Calculated properties

Q: What does DFT-PBEsol give for cubic HfAuAl (F-43m)?
A: The bulk modulus is 135 GPa.

Task: estimate the GFN1-xTB (tight binding) result for orthorhombic Al3P2As (Pmm2).
Answer: elastic Debye temperature 422.1 K

Task: estimate the DFT (r2SCAN) result for VB2 (R-3m) (+0.8% uniaxial strain along [0001]).
Answer: density of states within about 0.2 eV of the Fermi level 0.189 states/eV per atom, energy relative to the unstrained cell 0.994 meV/atom and uniaxial stress, positive in tension 4.510 GPa

Task: estimate the revTPSS result for tetragonal LaIrAs (I4_1md) (biaxially strained by -2% in the (100) plane).
Answer: density of states within about 0.2 eV of the Fermi level 0.627 states/eV per atom

Task: estimate the DFT-PBEsol result for rhombohedral Mg2Mn5Se2Te5 (R3m) (remark: not the ground state).
Answer: density of states within about 0.4 eV of the Fermi level 0.464 states/eV per atom, spin polarisation near the Fermi level -71.04 % and largest spin moment on one atom 4.403 μB

Q: What does r2SCAN+D4 give for monoclinic BaHBrCl (Pm) (biaxially strained by +1% in the (001) plane)?
A: The static dielectric constant is 8.1.

Q: What does hybrid DFT (HSE06) give for beta-ZrSi (Cmcm)?
A: The volume is 17.4 Å³ per atom.
Measurements on it find a volume of 17.49 Å³/atom (diffraction).

Task: estimate the SCAN+rVV10 result for orthorhombic La4Au2Zn3Ag3 (Fmm2).
Answer: density of states within about 0.4 eV of the Fermi level 0.660 states/eV per atom

Task: estimate the MS-B86bl result for trigonal Cd3STe2 (P-3m1).
Answer: computed band gap 0.00 eV

Q: What does DFT (r2SCAN) give for cubic Fr2NaGaF6 (Fm-3m)?
A: The volume is 17.2 Å³ per atom.

Q: What does hybrid DFT (HSE06) give for triclinic Na2YCuI5Br (P1)?
A: The density is 4.003 g/cm³, the mean distance to the nearest neighbour is 2.754 Å, the lattice constant a is 7.671 Å, the lattice constant b is 7.684 Å, the lattice constant c is 8.518 Å and the mean distance from the Cu site to its 3 nearest neighbours is 2.568 Å.

Task: estimate the DFT-PBEsol result for tetragonal Tl2GaAl2N5 (I-4m2).
Answer: elastic constant C44 93.63 GPa, Poisson's ratio (Hill average) 0.303, longitudinal speed of sound in a polycrystal 5.711 km/s, transverse speed of sound in a polycrystal 3.035 km/s and elastic Debye temperature 428.7 K

Task: estimate the DFT (LDA) result for monoclinic Ca3SnPb2Se6 (C2/m) (remark: doubtful: the gap is so narrow that the bands may be inverted).
Answer: electron effective mass 0.09 electron masses

Q: What does SOGGA give for lithium niobite (LiNbO2) (biaxially strained by +2% in the (10-10) plane) (remark: without LO-TO splitting)?
A: The highest zone-center phonon is 692 cm⁻¹.

Task: estimate the DFT (r2SCAN) result for triclinic TlTeS (P1) (biaxially strained by +2.25% in the (001) plane) (remark: doubtful).
Answer: mean electronic relative permittivity 9.730 and long-wavelength refractive index (mean over directions) 3.119

Q: What does DFT (r2SCAN) give for LiHSe (Cc) (+0.8% uniaxial strain along [001]) (remark: without LO-TO splitting)?
A: The highest zone-center phonon is 2362 cm⁻¹.